DFT results

formula, symmetry, theory, bulk elastic modulus [GPa], measured
LiBiI₄, Imma, PET-MAD-S 1.6+D3(BJ) (machine-learned potential), 14, -
SnGe2O6, C2, rigid-ion Morse (force field), 10, -
Li₄Mg₃Bi, Im-3m, DFT-PBE, 28, -
TiVRuC, P-3m1, DFT-PBEsol, 247, -
In₂Al₂SbPAs₂, Pm, MACE-MPA-0 (machine-learned potential), 61, -
TiNb₂CN₂, Imm2, PET-MAD-S 1.6 (machine-learned potential), 274, -
SnSi₅N₈, Pm, PET-OMat-S (machine-learned potential), 176, -
CoPtNi₂Si₄, Pm, DFT-PBEsol, 195, -
MgZnSe2, P3m1, PET-OMAD-S (machine-learned potential), 53, -
Li₄Na₃AgS₄, P-43m, DFT-PBE, 37, -
TaVN₂, Imm2, MACE-MPA-0 (machine-learned potential), 315, -
In₄GaP₂Sb₃, Cm, PET-MAD-S 1.6 (machine-learned potential), 51, -
alpha-SnO, P4/nmm, PBE+D3(BJ), 41, "bulk modulus = 35 GPa (powder, energy-dispersive X-ray diffraction under pressure)"
antiperovskite Sc3InC, Pm-3m, SevenNet-l3i5 (machine-learned potential), 88, -
Ta₃Nb₃CN₅, Pm, MACE-MPA-0 (machine-learned potential), 316, -
WMo₂Si₆, C222, DFT-PBEsol, 226, -